DFT results

| Formula | Symmetry | observed | Functional | Result |
|---|---|---|---|---|
| Ni2PtFe | P2/m | - | PBEsol | electronic density of states near the Fermi level (within about 0.2 eV) 1.061 states/eV per atom; mean magnitude of the group velocity on the Fermi surface 2.807 10⁵ m/s; spin polarization P close to the Fermi level -63.49 %; highest spin moment of any atom 2.759 μ_B; polarization-averaged intraband plasma energy 5.689 eV; ρ × λ (directional average) 7.021 10⁻¹⁶ Ω m² |
| ScSbSe2Te | R3m | - | HSE06 | calculated smallest direct gap 1.046 eV |
| ZnNa2Se2 | Ibam | band gap 2.9 eV (powder, diffuse reflectance) | HSE06@PBE | calculated smallest direct gap 2.672 eV |
| Mn6Nb7B8 | P6/m | - | PBE | net magnetic moment μ 0.0 Bohr magnetons per atom |